Computed values

compound  space group  system  functional  remark  result  lab value
Ag₅SbS₄  C2/m  -  SOGGA  -  enthalpy of formation -0.04 eV atom⁻¹  -
Mn₂Cu₃CoO₆ (manganese copper cobalt oxide)  C2/m  -  PBE+U  -  cell length a 5.603 Å; unit-cell parameter b 2.964 Å; lattice parameter c 17.16 Å; conventional unit-cell parameter β 94.20 deg  -
intermetallic Sc₄Pd₅In  P4/mmm  -  r2SCAN-L  doubtful: it includes the strain energy of another functional's geometry  enthalpy of formation -0.79 eV atom⁻¹  -
pseudobrookite-type Sc₂TiO₅  -  +2.4% isotropic strain within the (001) plane  GGA-PBEsol  -  strain energy 14.38 meV per atom; half-trace of the in-plane stress tensor (compression negative) 7.736 GPa  -
WTe₂ (tungsten telluride)  P6₃/mmc  -  rev-vdW-DF2  -  enthalpy of formation 0.08 eV atom⁻¹  WTe2 (Pmn21): formation enthalpy -38 kJ/mol, or -0.131 eV/atom (single crystal, 298.15 K, fluorine combustion calorimetry)
MgGa2SSe3  P1  +1% uniaxial strain along [001]  PBEsol+D3  -  theoretical band gap 2.02 eV  -
HgAl₂Po₄  I-4  +3% biaxial strain in (001), no Poisson relaxation  HSE  -  theoretical Eg^dir 0.792 eV; strain energy 10.19 meV per atom; half-trace of the in-plane stress tensor (compression negative) 1.474 GPa  -
TiNbGe₂Si₂  F222  -  PET-OMat-S (machine-learned potential)  -  frequency of the lowest Γ-point optical mode (negative values denote imaginary frequencies) 124.3 cm⁻¹  -
intermetallic CuAuNiSn₂  P3m1  -  PET-OMat-S (machine-learned potential)  -  frequency of the lowest Γ-point optical mode (negative values denote imaginary frequencies) 54.38 cm⁻¹  -
CSe₂  P4₂/mnm  external pressure of 2 GPa  HISS  -  theoretical band gap 2.62 eV  -
BiAs7S12  Pm  -  r2SCAN+D3(BJ)  -  conduction-band effective mass 0.37 m0  -
intermetallic NbCr₆Mo  P4/mmm  -  mBEEF  doubtful: it includes the strain energy of another functional's geometry  enthalpy of formation 0.29 eV atom⁻¹  -
BeAg₂SiTe₄  I-42m  -  HSE  -  theoretical Eg^dir 0.917 eV  -
CeAg3As2  P-3m1  on the lattice of CeAg3Sb2  r2SCAN+SOC  -  magnetic moment per atom 0.16 μ_B/atom  -
L12 FePt₃  -  -  r²SCAN  not the ground state  magnetic moment per atom 1.18 μ_B/atom  FePt3 (disordered fcc, Fm-3m): saturation moment per atom 1 μB (disordered by cold working, low temperature)
Cd₆ZnS₃Te₄  R3m  -  Stillinger-Weber (force field)  -  volume per atom 29.0 Å^3/atom  -
Ni2Ge  P-62m  +2% biaxial strain in the (0001) plane, other dimensions held  SG4  -  D(E) averaged from about 0.2 eV below to about 0.2 eV above EF 0.426 states/eV per atom  -
C₄H₆N₂S₂Sn  Pmmn  -  rVV10  -  volume per atom 13.7 Å^3/atom  volume 13.92 Å³/atom (174 K, diffraction)
Rb₂LiCrI₆ (rubidium lithium chromium iodide)  P-3m1  -  AM05+U+SOC  -  largest on-site spin moment 3.378 μ_B; largest single-atom μ_orb (magnitude) 0.078 μ_B  -
intermetallic Pt₅Ni  Cmmm  -  DFT-LDA  -  D(E) averaged from about 0.2 eV below to about 0.2 eV above EF 1.746 states/eV per atom; spin polarization near EF -25.90 %; largest on-site spin moment 0.626 μ_B  -
Na2MnSnSe4  I-4  -  GGA-PBEsol  -  largest on-site spin moment 4.106 μ_B; median of the optical transition energies 3.979 eV; harmonic average of the effective mass of holes over crystal directions 6.928 m0  -
Ag2CdSiO4  I-4  -  r2SCAN+D3(BJ)  -  theoretical band gap 0.20 eV  -
intermetallic RuPtCuAl₃  Cmmm  -  r²SCAN  -  volume per atom 13.5 Å^3/atom  -
Au₂InGaTe₄ (gold indium gallium telluride)  I-42m  -  r²SCAN  -  single-crystal elastic constant C44 24.12 GPa; νH 0.350; longitudinal acoustic velocity (polycrystalline average) 3.208 km s⁻¹; polycrystalline transverse sound velocity 1.541 km s⁻¹; Debye temperature from elastic constants 163.1 K  -